At the rev-vdW-DF2 level, Cl substituting for S (next to 3 Sn) in WSn3S4Se4 (space group R3m) (1 in 8) (remark: doubtful: the average over energy may be far from the value at the Fermi level itself, and can even change the other way) shows a density of states within about 0.4 eV of the Fermi energy of 0.430 states/eV per atom. At the DFT (PBEsol) level, a Sn substitutional on Ga (SnGa) in BaSrPd2Ga2 (space group P-3m1, No. 164) (sublattice concentration 1/8) shows a density of states within about 0.4 eV of the Fermi energy of 0.712 states/eV per atom. According to hybrid DFT (HSE06), wolframite-type magnesium molybdate(001) surface (space group P2/c, No. 13) (film 7.3 angstroms in thickness) has a calculated minimum vertical band gap of 4.147 eV. As measured, bulk MgMoO4 (C2/m) has a band gap of 4.97 eV (single crystal, optical absorption edge). According to DFT-LDA, a two-dimensional crystal of TaO2I (space group Cmcm, No. 63) (2 layers thick) has a hole conductivity effective mass (directional harmonic mean) of 0.590 m_0.